Q: What does HSE06 give for gray tin (tin)?
A: The lattice parameter along the a axis is 6.558 angstrom.
When it is measured, a = 6.47 Å (α).

Q: What does optB88-vdW give for Pb2VO2(SeO3)2Cl [P2_1, No. 4]?
A: The lattice parameter along the a axis is 8.367 angstrom, the lattice parameter b is 5.335 angstrom, the lattice parameter c is 10.704 angstrom and the interaxial angle β is 111.46 °.
In experiments on Pb2VO2(SeO3)2Cl (P21), a = 8.333, b = 5.317, c = 10.71 Å (single crystal, 293 K, single-crystal X-ray diffraction, on the paper's own axes).

Task: estimate the PBE result for lanthanum tetraboride (LaB4) [P4/mbm, No. 127].
Answer: lattice parameter along the a axis 7.310 angstrom and lattice parameter c 4.182 angstrom
Experimentally, it has a = 7.323, c = 4.181 Å (tetragonal).

Task: estimate the HSE06+D3 result for CsLu7Se11 [Cmce, No. 64].
Answer: lattice parameter along the a axis 15.702 angstrom, lattice parameter b 13.717 angstrom and lattice parameter c 19.290 angstrom
As measured, it has a = 15.849, b = 13.858, c = 19.509 Å (293 K, diffraction, on the paper's own axes).

Q: What does optB86b-vdW give for post-perovskite calcium iridate?
A: The lattice parameter along the a axis is 3.185 angstrom, the lattice parameter b is 9.737 angstrom and the lattice parameter c is 7.294 angstrom.
In experiments on it, a = 3.146, b = 9.864, c = 7.299 Å (powder X-ray diffraction, on the paper's own axes).

Task: estimate the optB88-vdW result for AuIn2 [Fm-3m, No. 225].
Answer: lattice parameter along the a axis 6.693 angstrom
Measurements on it find a = 6.5 Å (C1 (fluorite or antifluorite type)).

Task: estimate the r2SCAN result for CsLaP4O12 [P2_1, No. 4].
Answer: lattice parameter along the a axis 7.258 angstrom, lattice parameter b 9.335 angstrom and lattice parameter c 8.879 angstrom

Task: estimate the B3LYP result for hexagonal iron germanide [P6/mmm, No. 191].
Answer: lattice parameter along the a axis 5.137 angstrom and lattice parameter c 4.277 angstrom
When it is measured, a = 4.983, c = 4.049 Å (B35 (CoSn-type) kagome, above CDW transition, single crystal, 150 K, synchrotron single-crystal XRD).

Q: What does r2SCAN give for EuMnO3 [Pnma]?
A: The lattice parameter along the a axis is 5.420 angstrom, the lattice parameter b is 7.679 angstrom and the lattice parameter c is 5.402 angstrom.
Measurements on it find a = 5.866, b = 7.448, c = 5.34 Å (diffraction, on the paper's own axes).

Task: estimate the r2SCAN0 result for iodine monochloride (ICl) [P2_1/c, No. 14].
Answer: lattice parameter along the a axis 12.752 angstrom, lattice parameter b 4.410 angstrom, lattice parameter c 11.765 angstrom and interaxial angle β 114.87 °

Task: estimate the r2SCAN0 result for hexagonal close-packed osmium.
Answer: lattice parameter along the a axis 2.718 angstrom and lattice parameter c 4.273 angstrom
In the lab, it shows a = 2.73, c = 4.31 Å (hcp, 298 K).

Q: What does LAK give for wurtzite aluminum nitride?
A: The lattice parameter along the a axis is 3.112 angstrom and the lattice parameter c is 4.993 angstrom.
Experiment gives it a = 3.11, c = 4.98 Å (wurtzite).

Q: What does vdW-DF3-opt2 give for Fe2MnSi [Fm-3m]?
A: The lattice parameter along the a axis is 5.553 angstrom.
As measured, Fe2MnSi (Fm-3m) has a = 5.671 Å (experiment).

Q: What does r2SCAN+U give for NaVSi2O6 [C2/c]?
A: The lattice parameter along the a axis is 9.657 angstrom, the lattice parameter b is 8.720 angstrom, the lattice parameter c is 5.303 angstrom and the interaxial angle β is 106.69 °.
In experiments on it, a = 9.634, b = 8.741, c = 5.296 Å (on the paper's own axes).

Q: What does r2SCAN give for Eu3Sb4S9 [Pnma, No. 62]?
A: The lattice parameter along the a axis is 16.271 angstrom, the lattice parameter b is 4.006 angstrom and the lattice parameter c is 24.175 angstrom.
As measured, it has a = 16.495, b = 4.031, c = 23.843 Å (diffraction, on the paper's own axes).

Task: estimate the r2SCANh result for zirconium trichloride (ZrCl3) [P6_3/mcm, No. 193].
Answer: lattice parameter along the a axis 6.581 angstrom and lattice parameter c 6.073 angstrom
As measured, it has a = 6.384, c = 6.134 Å (powder, Guinier X-ray diffraction).